Simulation summary

Ti6Si2P [P-62m] by r2SCAN meta-GGA -> electrical resistivity at 300 K 29.1 μΩ-cm
Zr9O2N4 [P-3c1] by r2SCAN meta-GGA -> electrical resistivity at 300 K 63.4 μΩ-cm
Pr2NiAs2 [P63/mmc] by r2SCAN meta-GGA -> electrical resistivity at 300 K 57.1 μΩ-cm
Tm2Au2Sn [P42/mnm, tetragonal] by r2SCAN meta-GGA -> electrical resistivity at 300 K 37.6 μΩ-cm
Li2Rh3As [P-3m1, trigonal] by DFT (PBEsol) -> electrical resistivity at 300 K 7.8 μΩ-cm
hR6-CaSi2 by r2SCAN meta-GGA -> electrical resistivity at 300 K 26.8 μΩ-cm; vs lab value: resistivity = 56 μΩ cm (6-layer polytype, single crystal, 295 K)
Ti4Be5Si3 [P2/m, monoclinic] by DFT (PBEsol) -> electrical resistivity at 300 K 20.4 μΩ-cm
Rb2KAg9Au6 [P6/mmm, hexagonal] by r2SCAN meta-GGA -> electrical resistivity at 300 K 9.3 μΩ-cm